Computed values

Mn3Co3As2P (P-6) | MACE-MPA-0 (machine-learned potential) | formation enthalpy -0.39 eV/atom
In5Ga3Te2Se2S4 (P3m1) | r²SCAN+D3(BJ)-ATM | formation enthalpy -0.61 eV/atom
TiAl2GaO6 (No. 146) | DFT-PBEsol | formation enthalpy -2.72 eV/atom
Sn2STe (No. 166) | DFT-r2SCAN (remark: doubtful: it includes the strain energy of another functional's geometry) | formation enthalpy -0.31 eV/atom
1T-PtSSe, 2D sheet, 1 layer | DFT-r2SCAN (remark: doubtful: it includes the strain energy of another functional's geometry) | formation enthalpy -0.43 eV/atom
GaAlAs2 (No. 8) | DFT-r2SCAN | formation enthalpy -0.54 eV/atom
Hf3Ti3N4O6 (No. 38) | r²SCAN+D3(BJ) (remark: doubtful: it includes the strain energy of another functional's geometry) | formation enthalpy -2.77 eV/atom
Ti8C2SeS (No. 21) | DFT-PBEsol | formation enthalpy -0.53 eV/atom
TiNb2CN2 (Imm2) | DFT (LDA) (remark: doubtful: it includes the strain energy of another functional's geometry) | formation enthalpy -1.40 eV/atom
CaF2 (Pmc21) | PET-MAD-S 1.6 (machine-learned potential) | formation enthalpy -4.06 eV/atom [experimental value: CaF2 (Fm-3m): formation enthalpy = -1220 kJ/mol (298 K)]
HfSi2N4 (No. 160) | SevenNet-l3i5 (machine-learned potential) | formation enthalpy -1.00 eV/atom
In2Al2S5O (No. 5) | DFT-PBEsol | formation enthalpy -0.99 eV/atom
Sr2ZnWO6 (P21/c) | vdW-DF-C09 | formation enthalpy -2.91 eV/atom
AlB2-type VB2 | DFT-PBEsol (remark: doubtful: it includes the strain energy of another functional's geometry) | formation enthalpy -0.78 eV/atom [experimental value: formation enthalpy = -203.7 kJ/mol, or -0.7037 eV/atom (298 K, phase equilibria)]
YBiTe3 (No. 160), 2D sheet, 1 layer | SevenNet-0+D3(BJ) (machine-learned potential) | formation enthalpy -0.74 eV/atom
Ga3Bi3Al2O12 (R3) | DFT-r2SCAN (remark: doubtful: it includes the strain energy of another functional's geometry) | formation enthalpy -2.02 eV/atom
Pb4Te3Se (No. 221) | DFT-PBE | formation enthalpy -0.43 eV/atom
TiNbGe2 (Cmmm) | PET-OMAD-S (machine-learned potential) | formation enthalpy -0.42 eV/atom
delta′-NbN (No. 194) | DFT-PBEsol | formation enthalpy -1.37 eV/atom [experimental value: NbN (hexagonal): formation enthalpy = -55.9 kcal/mol (298 K)]
In2Ga2N3As (No. 8) | PET-OMAD-S (machine-learned potential) | formation enthalpy 0.02 eV/atom
InAl2GaO6 (No. 146) | SCAN (remark: doubtful: it includes the strain energy of another functional's geometry) | formation enthalpy -2.64 eV/atom
PtPdSi2 (No. 26) | WC (remark: doubtful: it includes the strain energy of another functional's geometry) | formation enthalpy -0.65 eV/atom
RbNaO6 (No. 23) | SevenNet-l3i5 (machine-learned potential) | formation enthalpy -0.59 eV/atom
zinc-blende BeS (F-43m) | SCAN (remark: doubtful: it includes the strain energy of another functional's geometry) | formation enthalpy -1.29 eV/atom [experimental value: formation enthalpy = -55.8 kcal/mol (298 K)]